First-principles data

| crystal | space group | case | functional | result | measured |
|---|---|---|---|---|---|
| HfSeIBr | Pnma | - | HSE06 | computed smallest direct gap 2.24 eV | - |
| Pd5GaI2 | I4/mmm | - | linear response in PBEsol | λe-ph 0.22 | - |
| silver scandium selenide AgScSe2 | P-3m1 | - | r2SCAN+rVV10 | ρ 6.02 g/cm³; ΔE vs. competing phases -4 meV atom⁻¹; E_coh 4.48 eV/atom | AgScSe2 (orthorhombic, AgErSe2 type, P212121): density 5.33 g/cm³ (X-ray density) |
| RuLaSiH | P4/nmm | - | r²SCAN | E_form -0.9 eV/atom | - |
| A15 IrV3 | - | - | r²SCAN | electron-phonon resistivity at 300 K 17 μΩ-cm | - |
| Ca2HfTiN4 | Pmm2 | - | r2SCAN+rVV10 | ρ 5.24 g/cm³; ΔE vs. competing phases 122 meV atom⁻¹; E_coh 6.07 eV/atom | - |
| potassium nickel indium sulfide KNi3InS2 | R-3m | - | r²SCAN | E_form -0.6 eV/atom | - |
| scandium hafnium titanium nitride ScHf2Ti5N8 | I4/mmm | - | r²SCAN | E_form -1.9 eV/atom | - |
| rubidium thallium oxide RbTlO2 | R-3m | carriers: electrons | PBEsol, with HSE06's band energies | acoustic phonon contribution to electron resistivity (to the nearest 5%) 0.0 %; electron density-of-states effective mass (HSE06) 0.30 m₀ | - |
| AlGeSbTe | P3m1 | temperature: 300, bands: hse06, carriers: holes, doping: 19 | AMSET without the carriers' screening of phonons (r2SCAN's bands fitted to HSE06's, with spin-orbit coupling) | intrinsic hole–polar-phonon scattering rate at 300 K 8.6 per ps; p-type Seebeck coefficient S (10¹⁹ cm⁻³, 300 K, AMSET) 201 uV/K | - |
| BiSeBr | Pnma | - | r2SCAN+D4, at 0 K, by one route | Ps 0.0 μC/cm² | - |
| intermetallic Ni5Al4Sn | P4/mmm | - | r²SCAN | r2SCAN resistivity of a square wire of width 8 nm at 300 K 17.5 μΩ-cm | - |
| RbCo2P2 | I4/mmm | - | r2SCAN+rVV10 | ρ 4.85 g/cm³; ΔE vs. competing phases -79 meV atom⁻¹; E_coh 4.15 eV/atom; total density of states (TDOS) at EF 0.33 per eV per atom | - |
| barium nickel oxide BaNiO2 | Cmcm | - | r2SCAN+U | ρ 6.03 g/cm³; ΔE vs. competing phases 22 meV atom⁻¹ | - |
| MoZn2O4Br2 | C2 | - | r2SCAN+D4 | ρ 3.68 g/cm³; ΔE vs. competing phases 55 meV atom⁻¹ | - |
| D023 Ag3Mg | - | - | r2SCAN, for the best-conducting or the mean polarisation | energy ħω_pl of the lowest plasma resonance (highest-conductivity or mean polarisation) 7.40 eV | - |
| titanium molybdenum ruthenium boride Ti4MoRuB4 | P4/m | - | r²SCAN | magnetic moment 0.0 μB/atom | - |
| Rb5TaCu2P4 | Pc | - | r²SCAN | magnetic moment 0.0 μB/atom | - |
| intermetallic TiRe2 | I4/mmm | - | r²SCAN | electrical resistivity due to phonon scattering at 300 K in the direction of highest conductivity, calculated with r²SCAN 9.29 μΩ-cm; ρ_max/ρ_min over crystal directions in r2SCAN 1.58; phonon-limited resistivity at 77 K from the Ziman formula (r2SCAN) 1.24 μΩ-cm; r2SCAN phonon-limited TCR at 300 K 0.38 % per K; electron momentum relaxation time at 300 K (Drude model) 14.0 fs; unscreened plasma frequency ωp from the r²SCAN functional 5.76 eV | - |
| intermetallic KNaSn | P63/mmc | wavelength: 1064, thickness: 10 | PBEsol, from the optical spectrum | intraband plasma frequency 4.62 eV | - |
| PbAl3Te4 | R-3m | - | r2SCAN+rVV10 | E_form -0.4 eV/atom | - |
| RhBi2 | I4/mcm | - | GGA-PBE | atomic volume 24 A^3/atom | RhBi2 (P21/c): volume 24.14 Å³/atom (diffraction) |
| NaBiSn2Te4 | Cmmm | - | r2SCAN+rVV10 | magnetic moment 0.0 μB/atom | - |
| lithium dysprosium indium fluoride LiDyIn2F6 | R3m | - | r²SCAN | ρ 5.42 g/cm³ | - |